{"compound": "PbBiO(AsO4)", "space_group": "#12", "method": "HSE06 hybrid DFT", "calculated least direct gap [eV]": 3.79, "calculated band gap with spin-orbit coupling [eV]": 3.52}
{"compound": "terbium tantalate", "space_group": "#15", "method": "HSE06 hybrid DFT", "remark": "4f levels left out", "calculated least direct gap [eV]": 5.87, "calculated band gap with spin-orbit coupling [eV]": 5.67, "expt.": "band gap = 4.0 eV (optical transmittance)"}